Calculated properties

Formula & Symmetry & Theory & Average volume per atom [Å3/atom] & experimental value \\
\hline
LaScO$_{3}$ & R3c, rhombohedral & DFT-PBEsol & 13.2 & LaScO3 (Pnma): volume = 13.31 Å³/atom (diffraction) \\
SrAuZnSi$_{2}$ & I$\bar{4}$m2, tetragonal & DFT-PBEsol & 18.8 & - \\
Ga$_{7}$Sb$_{5}$As$_{2}$ & R3m, rhombohedral & DFT-HSE06 & 27.2 & - \\
Zn$_{6}$SSe$_{5}$ & P3m1, trigonal & Stillinger-Weber (force field) & 22.3 & - \\